Crystal	Symmetry	System	Functional	Remark	Result	expt.
iron atom replacing tungsten in a free-standing 2H-WSe2 monolayer	-	-	r2SCAN+rVV10	such values missed their lab check	(+/0) defect level above the top of the valence band 0.26 eV; donor ionization energy (+/0) 1.45 eV; vacuum-referenced (+1/0) charge transition level -5.09 eV; acceptor ionization energy (0/-) 1.09 eV; (0/-) defect level below the bottom of the conduction band 0.62 eV; vacuum-referenced (0/-1) charge transition level -4.26 eV	-
Y6Pt13Ga4	Im-3m	r2SCAN structure	GGA-PBEsol	-	Sharvin conductance per unit area through the (001) plane 0.242 ×10¹⁵ S/m²; Sharvin conductance per unit area through the (110) plane 0.243 ×10¹⁵ S/m²; Sharvin conductance per unit area through the (111) plane 0.245 ×10¹⁵ S/m²	-
layer of I adatoms on the Si-terminated HfSi(210) surface (b < c < a setting)	-	1.07 nm² cell	harmonic free energies on RPBE//rev-vdW-DF2	not checked against measurements; rough, and ignores reactions	equilibrium adsorbate coverage at 200 °C, p(I2) = 10 Pa 5.6 per nm²; equilibrium adsorbate coverage at 300 °C, p(I2) = 10 Pa 5.6 per nm²; equilibrium adsorbate coverage at 400 °C, p(I2) = 10 Pa 4.7 per nm²	-
C-doped SiGe (F-43m, 7.3×10²⁰ cm⁻³, 3.12% of Ge sites substituted)	-	ordered alloy, periodic array of neutral dopants, at the undoped r2SCAN lattice, no spin-orbit coupling	LAK on r2SCAN geometries	not checked against measurements	doping-induced energy shift of the bottom level of the split CB edge manifold -0.044 eV; CB-edge spectral weight in the lowest split level 86 %; shift with doping of the next-to-lowest level of the split conduction band minimum (CBM) 0.093 eV; spectral weight of the second-lowest level of the split conduction band edge 7 %	-
the gas-phase dissociative electron attachment e⁻ + GeMe2(tBu) → GeMe(tBu)⁻ + CH3	-	-	B2GP-PLYP-D3(BJ)//ωB97X-D3(BJ)	not checked against measurements	0 K thermochemical threshold energy 1.42 eV	-
gas-phase reaction WOF → WO + F	-	-	a collision-limit estimate on ωB97M(2)//PBE0-D3(BJ) with Lindemann falloff	not checked against measurements; spin-orbit coupling is treated only roughly; a ground state's spin is unsure	log10 of the upper limit to the rate constant in s⁻¹ at 300 °C in 100 Pa of N2 -41.5	-
bare Mo(110)	-	surface Mo atom (bonded to 10 Mo, and to Cl of the adsorbate; level with the adsorbate-free surface's top heavy atom; one of 6 alike) beside reacted GaCl3 (split into Ga (on Mo) and 3 × Cl (on Mo)), coverage 0.89 per nm²	r2SCAN on r2SCAN+rVV10 geometries	other products may be lower	Bader effective charge of molybdenum in the ground state 0.18 e; Bader charge on Mo in the core-hole state, including the charge of the hole -0.25 e; difference between the highest and lowest initial-state Mo 3d5/2 shifts of like atoms 0.12 eV	-
amorphous SiBCN with 8 at.% H (Si28B24N54C8H10 model)	-	reaction Si-C + HF → Si-F + H-C of one molecule with one Si-C bond, at the bond with the lowest transition state found	r2SCAN on r2SCAN+rVV10 geometries	barely checked against measurements; the glass is a bond-switching model; this glass's gap and easiest reactions may be those of defects; probably about 0.2 eV too low, to judge by coupled cluster on molecules; the molecule may have easier ways to react; the attacked bond doesn't fully break	E_a (from the molecule's lowest state next to the bond) 0.19 eV	-
elementary step CCHCHO* + * → CHCHC* + O* on Ir(111)	-	-	optB88-vdW//rev-vdW-DF2	the same calculation in rev-vdW-DF2 missed its lab check	energy barrier for the surface reaction from the adsorbed initial state 1.54 eV	-
a single Mo adatom on Nb(100)	-	-	RPBE	the same calculation in r2SCAN+rVV10 missed its lab check on metal adatoms	energy of adsorption from the free atom (negative for stable adsorption) -5.597 eV	-
orthorhombic Pca2₁ Hf0.5Zr0.5O2	-	(001) film at +1% biaxial strain, one quasi-random Hf16Zr16O64 cell, single domain, axis 1 the long one and 3 along the polarization as counted from fluorite	DFT-LDA	not checked against measurements	e33 -1.89 C/m2; e31 -1.65 C/m2; e32 -1.59 C/m2; e15 -0.29 C/m2; e24 0.67 C/m2	-
Si-F scission by OH⁻ (aq., Si(SiH3)3-F cluster for post-halogen-etch Si)	-	1 further explicit water, etchant at 1 mol/L, associative path	DLPNO-CCSD(T)/CBS//B3LYP-D4 plus ωB97M-V/SMD solvation	this method missed its lab check; the change with temperature is unreliable; rough, as its top isn't a saddle; with so few waters the separated reactants lie too high, so the etchant seems too reactive	log10 of the pseudo-first-order Eyring rate constant per bond in s⁻¹ at 80 °C and 1 mol/L etchant 6.8	-
first transition state in the aqueous cleavage of the Ge-O bond of Ge(OH)2F-OSiH3 (a cluster model of SiGe's oxide) by OH⁻	-	3 further explicit waters, etchant at 1 mol/L, associative path; at this point: Ge-O forms and 2 H transfers	B3LYP-D4/C-PCM	-	length of the Ge–O bond to the leaving group 1.787 Å; abs(ν_imag) 897 cm⁻¹; Ge-O distance (forming bond) 2.109 Å; ∠(forming bond, bond to LG) 87 °	-
amorphous In-Ga-Zn oxide (In:Ga:Zn = 1:3:2)	-	O atom (bonded to 2 Ga and 1 Zn at 1.84 to 1.96 Å), defect-free, quenched sample 1	r2SCAN with semicore states	such values missed their lab check; a learned potential made the glass; the sign means little, as η is near 1	electric quadrupole coupling constant C_Q of the O-17 nucleus -2.50 MHz	-
gas-phase reaction e + AlBr2 → AlBr + Br⁺ + 2e	-	-	ωB97M-V//ωB97X-D3(BJ)	not checked against measurements	0 K thermochemical threshold energy 13.84 eV	-
bare Cu(111)	-	ordered monolayer of the amine C18H39N (R-NH2 → RNH2*, R = octadecyl), 5.21 molecules per nm², 2 per cell	optB88-vdW on rev-vdW-DF2 geometries	this kind of calculation missed its lab check; such changes were mostly too negative; noisy by about 0.05 eV	overlayer-induced change in work function ΔW -2.86 eV	-
hydroxylated m-ZrO2(-111) at a bridging OH coverage of 4.5 nm⁻²	-	surface Zr atom (bonded to 6 O, and to Cl of the adsorbate; 1.2 Å below the adsorbate-free surface's top heavy atom) beside reacted SiH2Cl2 (split into SiH2 (on O) and 2 × Cl (on Zr)), coverage 0.75 per nm²	r2SCAN ΔSCF on r2SCAN+rVV10 geometries	its lab check passed, but had no case like this; its calibration, in a metal, may not carry over; other products may be lower; less sure for a transition metal in a compound	Zr 3d5/2 XPS binding energy referred to the vacuum level of the surface before adsorption and calibrated to a single measured peak 186.29 eV	-
amorphous In-Ga-Zn oxide (In:Ga:Zn = 10:1:1)	-	O atom (bonded to 3 In and 1 Ga; 2.65 Å from the defect) at an O vacancy (charge +2; the missing O was bonded to 3 In; nearest metals In at 2.4 Å, In at 2.6 Å, In at 2.9 Å, In at 2.9 Å and Zn at 3.2 Å)	r2SCAN meta-GGA	such values missed their lab check; a learned potential made the glass	electric quadrupole coupling constant C_Q of the O-17 nucleus 3.64 MHz; EFG tensor asymmetry 0.19	-
amorphous mixed oxide of indium, gallium and zinc in the atomic proportions 2:2:1	-	Ga atom (neighbours O at 1.87, 1.88, 1.88 and 1.88 Å; H at 1.92 Å; nearest metal Zn at 3.02 Å; 1.92 Å from the defect) at interstitial H (charge 0; as H on metal; nearest metals Zn at 1.7 Å, Ga at 1.9 Å, In at 2.9 Å, Ga at 3.1 Å and In at 3.1 Å)	r2SCAN meta-GGA	a learned potential made the glass; the structure isn't a minimum in HSE06; this form is never the stable one in HSE06	s-projected atomic spin population (PAW sphere) -0.005 electrons; n_p↑ − n_p↓ within the atomic PAW sphere -0.002 electrons; d spin density integrated over the atom's PAW sphere 0.011 electrons	-
gold adatom on a single layer of SnO in vacuum, with no substrate	-	-	HSE06 hybrid DFT	not checked against measurements	binding energy of the free neutral atom to the sheet (positive if bound) 1.32 eV	-
W (tungsten)	-	Ag on a lattice site	r2SCAN meta-GGA	the same calculation in PBEsol missed its lab check	relaxation volume 1.0 Å3; dE_f/dε for biaxial strain in the (110) plane, tension positive -24 meV/%; formation energy change per unit tensile strain under [100] uniaxial stress -9 meV/%	-
perovskite samarium scandate	-	-	DD-PBE0 on r2SCAN+rVV10 geometries	4f levels left out	calculated VBM–CBM gap 6.53 eV	SmScO3 (Pnma): band gap = 5.55 eV (film, ellipsometry)
heavily hafnium-doped ZnO (P63mc, 2.78% of the zinc replaced, 1.2×10²¹ dopant atoms/cm³)	-	periodic array of neutral dopants, at the undoped r2SCAN lattice, no spin-orbit coupling	HSE06 on r2SCAN geometries	not checked against measurements	E_F − E_CBM of the pure host at equal electron concentration with a homogeneous compensating background charge 1.751 eV	-
dried amorphous SiO2, with strained, exposed Si and 1.4 free OH per nm²	-	surface Si atom (bonded to 4 O, and to C of the adsorbate; 1.5 Å below the adsorbate-free surface's top heavy atom) beside intact adsorbed pyrrole, coverage 0.69 per nm²	r2SCAN ΔSCF on r2SCAN+rVV10 geometries	its lab check passed, but had no case like this; one small patch, and a learned potential made the glass; the surface is metastable, as it has a lower form	Si 2p3/2 XPS binding energy referred to the vacuum level of the surface before adsorption and calibrated to a single measured peak 108.86 eV; Si 2p3/2 binding energy shift relative to the substrate peak 0.05 eV; Si 2p3/2 core-level shift excluding final-state screening, relative to the same line of the substrate 0.58 eV; final-state (screening) contribution to the Si 2p3/2 binding energy shift from the substrate line -0.53 eV	-